PBEsol+D3(BJ) predicts that an In3PAsSb(010) slab (Imm2) (6.5-Å-thick slab) has an ionization energy of 4.6 eV.

WC predicts that a CaBe2CS(11-20) slab (P3m1) (6.9-Å-thick slab) has an ionization energy of 3.3 eV.

PBE0@PBE gives a sheet of CdPbO2 (P4mm) (4-layer slab) (remark: doubtful) an ionization energy of 4.9 eV.

PBEsol gives a neutral Te vacancy (next to 2 Bi and 1 Sb) in a sheet of BiSbTe3 (20-atom cell) (remark: doubtful) an ionization energy of 4.8 eV.

LDA predicts that the (001) surface of rock-salt YN (Fm-3m) (9.7 Å film) has an ionization energy of 3.5 eV.

PBE0@PBE gives a PbCd4S5(010) slab (C2/m) (7.8-Å-thick slab) an ionization energy of 5.9 eV.

PBE+D3(BJ) predicts that a CuPt-ordered GaAs0.5Sb0.5(11-20) slab (4.2-Å-thick slab) has an ionization energy of 5.0 eV.

HSE06@PBE gives the (001) surface of monoclinic ZrO2 (P21/c) (10.4 Å film) an ionization energy of 8.3 eV.

r2SCAN predicts that a sheet of HfSn3Se3S5 has an ionization energy of 6.5 eV.

PBE+D3(BJ) predicts that a sheet of ZnI2O6 (P3) (1-layer) (remark: doubtful) has an ionization energy of 5.2 eV.

r2SCAN predicts that an In2AlAsSb2(11-20) slab (P3m1) (9.0-Å-thick slab) has an ionization energy of 5.0 eV.

HSE06@PBE gives an ordered In0.5Ga0.5N(11-20) slab (P3m1) (5.0-Å-thick slab) an ionization energy of 6.1 eV.

r2SCAN gives a β-Si3N4(0001) slab (7.3-Å-thick slab) an ionization energy of 5.9 eV.

PW91 predicts that a sheet of Zr4S4TeSe3 has an ionization energy of 5.6 eV.

optB86b-vdW gives a sheet of 3R-MoSSe (R3m) (2-layer slab) (remark: doubtful) an ionization energy of 6.0 eV.

rev-vdW-DF2 gives a sheet of ordered GeSe0.5Te0.5 (P21/m) (1-layer) an ionization energy of 4.5 eV.

PBE predicts that a B3 AlP(110) slab (3.8-Å-thick slab) has an ionization energy of 6.0 eV.

PBEsol gives an Al2Si2O7(001) slab (C2/c) (4.4-Å-thick slab) an ionization energy of 6.3 eV.

LDA predicts that a half-Heusler TiPtGe(110) slab (4.2-Å-thick slab) has an ionization energy of 4.5 eV.

PBE gives an ordered Ga0.5Al0.5P(11-20) slab (R3m) (5.8-Å-thick slab) an ionization energy of 5.6 eV.

r2SCAN+D3(BJ) predicts that a sheet of Janus SnSSe (P3m1) (1 layer) (remark: doubtful) has an ionization energy of 6.6 eV.

r2SCAN gives the (110) surface of NaAgO (F-43m) (8.1 Å film) an ionization energy of 3.5 eV.

PBE gives a CdZnNF(11-20) slab (P3m1) (5.1-Å-thick slab) an ionization energy of 4.8 eV.

optB88-vdW gives a sheet of 1T-HfSe2 (2-layer slab) an ionization energy of 5.8 eV.

AM05 predicts that a beta-NaFeO2-type MgSiN2(010) slab (12.9-Å-thick slab) has an ionization energy of 5.3 eV.

PBE predicts that a sheet of Pb3BrCl5 has an ionization energy of 7.3 eV.

PBE predicts that an InScAl2O6(010) slab (P21/c) (7.7-Å-thick slab) has an ionization energy of 5.9 eV.

PBEsol predicts that a delafossite CuInO2(11-20) slab (R-3m) (8.3-Å-thick slab) has an ionization energy of 4.6 eV.

PBE+D3(BJ) predicts that a sheet of WS2 (P63/mmc) (2-layer slab) has an ionization energy of 5.3 eV. Experimentally, WS2 (R3m) has an ionisation energy of 5.74 eV (film, 1 layer).

LDA gives a sheet of orthorhombic As (2-layer slab) an ionization energy of 4.4 eV.

HSE06 predicts that a wurtzite HgTe(10-10) slab (12.0-Å-thick slab) has an ionization energy of 5.3 eV. Experiment gives HgTe (F-43m) an ionisation energy of 5.5 eV (photoelectric threshold).

HSE06@PBE predicts that a sheet of SnPtSe4 has an ionization energy of 5.9 eV.